Simulation summary

formula, space group, case, observed, functional, remark, result
Hg2 S6 Se1 Zn5, R3m, (0001)-plane biaxial strain: -1.5%, -, DFT-PBE, -, atomic volume 22.0 A^3/atom
molybdenum diarsenide, I4/mmm, -, MoAs2 (C2): volume = 16.77 Å³/atom (diffraction), PBE+D3(BJ), -, atomic volume 15.7 A^3/atom
Bi1 Li2 Nb1 O6, R-3, "+2.25% biaxial strain in (0001), no Poisson relaxation", -, DFT-PBEsol, -, average electron effective mass 0.76 m_0
Ni1 Pt1, Pm-3m, external pressure of 1.5 GPa, -, DFT (r2SCAN), -, density of states within about 0.2 eV of the Fermi energy 1.412 states/eV per atom; average electron speed at the Fermi level 3.731 10⁵ m/s
Co3 Cu3 Pt2, P4mm, -, -, DFT-PBEsol, -, calculated band-gap energy 0.00 eV
Al1 Cu1 Ni1, I4mm, (100)-plane biaxial strain: +1%, -, PET-OMat-S (machine-learned potential), -, E_strained − E_unstrained 0.333 meV/atom; half-trace of the in-plane stress tensor (compression negative) 0.537 GPa
Al3 Rh1, Pm-3m, [111] axis strained uniaxially by -2%, -, DFT-PBE, -, density of states within about 0.2 eV of the Fermi energy 0.325 states/eV per atom; average electron speed at the Fermi level 6.097 10⁵ m/s; E_strained − E_unstrained 2.929 meV/atom; σ_uniaxial (tensile > 0) -3.462 GPa
Al1 B7 N6 P2, Cm, external pressure of 3 GPa, -, vdW-DF-cx, -, calculated band-gap energy 0.51 eV
As1 Bi1 O6 Ru2, R3, external pressure of 12 GPa, -, DFT-PBEsol, -, lattice constant a 5.552 Å; lattice parameter c 11.98 Å; crystal density 9.068 g/cc; mean nearest-neighbour distance 2.031 Å; minimum first-shell distance around Bi 2.283 Å; longest Bi–neighbour distance in the first coordination sphere 2.434 Å
Cs4HfPbCl12, R-3m, -, -, DFT-PBEsol, doubtful, direction-averaged hole mass mh (harmonic mean) 1.730 m_0
Ga1 N2 Sc1, R-3m, (0001)-plane biaxial strain: -1%, -, PET-MAD-S 1.6 (machine-learned potential), -, atomic volume 10.2 A^3/atom
ScTaB2, Pmn21, +1.5% uniaxial strain along [010], -, AM05, -, density of states within about 0.2 eV of the Fermi energy 0.509 states/eV per atom